Simulation summary

| crystal | space group | case | functional | remark | V/N [Å3/atom] | measured |
|---|---|---|---|---|---|---|
| Hf₆SiGe₅ | C2, no. 5 | - | r2SCAN meta-GGA | doubtful | 17.8 | - |
| ZrGaCd₂ | I4/mmm, no. 139 | - | DFT (PBEsol) | - | 19.4 | - |
| P3-type NaVS₂ | - | - | PET-OMat-S (machine-learned potential) | not the ground state | 18.4 | volume 16.98 Å³/atom (diffraction) |
| BaSn | P6₃/mmc, no. 194 | - | DFT (PBEsol) | - | 41.6 | BaSn (Cmcm): volume 38.53 Å³/atom (diffraction) |
| Sb₄S₃ | R3̄m, no. 166 | +1% biaxial strain in the (0001) plane | DFT-LDA | - | 25.1 | - |
| Li₃NpS₄ | Pmmm, no. 47 | - | MACE-MPA-0 (machine-learned potential) | - | 19.3 | - |
| Fe3Co4 | R3 | - | EAM (force field) | - | 11.3 | - |
| strontium manganite | R3̄c, no. 167 | spins alternating (0001) planes | DFT (PBEsol) | - | 10.7 | SrMnO3 (P63/mmc): volume 11.64 Å³/atom (diffraction) |
| CS2 | P42/mnm | at 2 GPa | rVV10 | - | 22.0 | - |
| Zn2SiAs3 | Cm | - | MACE-MPA-0 (machine-learned potential) | - | 22.7 | - |
| CaPb₃Ge₂O₈ | C2, no. 5 | -1% uniaxial strain along [010] | r2SCAN+SOC | - | 15.2 | - |
| LaAg₂Zn | C2/c, no. 15 | - | DFT (PBEsol) | - | 21.0 | - |